Computed values

* KFe3Cl8 (space group C2/m): HSE computed VBM–CBM gap 0.49 eV
* orthorhombic AgS3Ta (space group Cmcm): GW (G₀W₀@HSE06) computed VBM–CBM gap 0.55 eV
* cubic Se8SiV4 (space group F-43m): HSE computed VBM–CBM gap 0.92 eV
* covellite copper(II) sulfide: HSEsol computed VBM–CBM gap 0.00 eV
* C12H16N4Na (space group C2/c): HSE computed VBM–CBM gap 1.05 eV
* SrLaAl (space group Cmcm): r²SCAN computed VBM–CBM gap 0.00 eV
* tetragonal ThOTe (thorium oxytelluride) (space group P4/nmm), at the r2SCAN geometry: G₀W₀@r2SCAN, plus r2SCAN's shift by spin-orbit coupling (remark: it relaxed far from the starting structure) computed VBM–CBM gap 1.49 eV; vs observed: optical gap = 1.45 eV (at an unstated temperature, by optical absorption, on a single crystal)
* Cu2CdSiS4 (space group Pmn21), on the r2SCAN structure: G₀W₀@HSE06 computed VBM–CBM gap 2.71 eV; vs observed: band gap = 2.52 eV (powder, UV/Vis/NIR diffuse reflectance)
* orthorhombic Cu2RbS4V (space group Ama2), at the r2SCAN geometry: r2SCAN+DMFT at 600 K with a fixed double counting, paramagnetic computed VBM–CBM gap 1.10 eV; vs observed: band gap = 1.45 eV (optical measurement)
* rhombohedral MnNa3Np3S8 (space group R-3m): HSE computed VBM–CBM gap 0.80 eV
* tetragonal Ag2BeSe4Sn (space group I-42m): GW (G₀W₀@HSE06) computed VBM–CBM gap 1.21 eV
* Ba3LaTi2O9 (space group P-3m1): HSE computed VBM–CBM gap 0.22 eV
* monoclinic AgInMgSe3 (space group Cm): GW (G₀W₀@r2SCAN) computed VBM–CBM gap 1.58 eV
* rhombohedral CsF6Te (space group R-3m): HSE computed VBM–CBM gap 1.61 eV
* tetragonal Cs4O5Pa (space group I4): HSE computed VBM–CBM gap 0.62 eV
* orthorhombic Pa2CHTe2 (space group Ibam): HSE computed VBM–CBM gap 0.42 eV
* monoclinic CuInMg2Se4 (space group Cm): GW (G₀W₀@HSE06) computed VBM–CBM gap 1.49 eV
* rhombohedral Li7O6Rh (space group R3): HSE computed VBM–CBM gap 0.99 eV
* Cu3POSe3 (space group Cm): GW (G₀W₀@r2SCAN) computed VBM–CBM gap 1.21 eV
* cubic CoAsS (cobalt sulfarsenide) (space group P213): GW (G₀W₀@r2SCAN) computed VBM–CBM gap 1.37 eV; vs observed: CoAsS (cobaltite, Pca21): band gap = 0.75 eV (298 K)
* Cd0.65Zn0.35SnAs2 (space group I-42d), random solid solution: HSE computed VBM–CBM gap 0.42 eV
* iodargyrite (silver iodide), geometry optimized at the r²SCAN+rVV10 level: G₀W₀@PBE computed VBM–CBM gap 2.87 eV; vs observed: band gap = 2.8 eV (wurtzite, 300 K)
* CuIn3P2Te2 (space group P-4m2): GW (G₀W₀@r2SCAN) computed VBM–CBM gap 0.76 eV
* triclinic I6Mg2Sc (space group P-1): HSE computed VBM–CBM gap 1.45 eV